LaO6Sc3 (space group R-3) / MACE-MPA-0 (machine-learned potential) / elastic constant C44: 43.15 GPa / Poisson's ratio (Hill average): 0.285 / longitudinal speed of sound in a polycrystal: 6.805 km/s / transverse speed of sound in a polycrystal: 3.732 km/s / elastic Debye temperature: 510.2 K
Ti5Al2C2N (space group R-3m) / r²SCAN / lattice constant a: 3.043 Å / lattice constant c: 48.18 Å / density: 4.271 g/cm³ / mean distance to the nearest neighbour: 2.241 Å
Cu4In4SSe7 (space group Imm2) / WC (remark: doubtful: it includes the strain energy of another functional's geometry) / formation energy: -0.4 eV per atom
MoSe2Te2Ti (space group P3m1), at 1.5 GPa / rMS-RPBEl / density of states within about 0.2 eV of the Fermi level: 0.399 states/eV per atom
Sn5S4Se6 (space group P3m1) / LC-ωPBE / calculated band gap: 5.6 eV; vs expt.: SnS0.8Se1.2 (alloy, P-3m1): optical gap = 1.53 eV (300 K, piezoreflectance)
Al3Hf2Ru (space group P63/mmc), uniaxial strain ε = +1.2% along [11-20] / r²SCAN / mean transverse strain: -0.304 %
Au2MgZn6 (space group C2/m) / r2SCAN+SOC / calculated band gap: 0.0 eV
Hf4N4Ti (space group I4/m) / MACE-MPA-0 (machine-learned potential) / elastic constant C44: 123.6 GPa / Poisson's ratio (Hill average): 0.270 / longitudinal speed of sound in a polycrystal: 5.732 km/s / transverse speed of sound in a polycrystal: 3.216 km/s / elastic Debye temperature: 458.3 K
Si3CSe8 (space group C2) / vdW-DF2 / lowest optical phonon at the zone centre (negative if imaginary): 31.24 cm⁻¹
As4Cd2GeSi (space group I-42m), cell parameters taken from Cd2SnSiAs4 / GGA-PBEsol / density of states within about 0.2 eV of the Fermi level: 0.220 states/eV per atom
CrVO4-type GaO4P, cell parameters taken from AlPO4 / LDA / calculated smallest direct gap: 3.889 eV; vs expt.: unstrained GaO4P (P3121): band gap = 7.1 eV
Cd2Pb2S3Te (space group Amm2) / r²SCAN / formation energy: -0.5 eV per atom
Co5Mo (space group Cmmm) / r²SCAN / magnetic moment: 1.1 μB per atom
AsHgSb (space group C2/m) / optB88-vdW (remark: doubtful: it includes the strain energy of another functional's geometry) / formation energy: 0.0 eV per atom
ordered W0.25Mo0.75N (space group C2/m), uniaxial strain ε = -1% along [001] / r²SCAN / longest distance from N to its first shell of neighbours: 2.209 Å / mean transverse strain: 0.240 %
Re3Fe3Ga2 (space group Pmmm) / MACE-MPA-0 (machine-learned potential) / bulk modulus: 215 GPa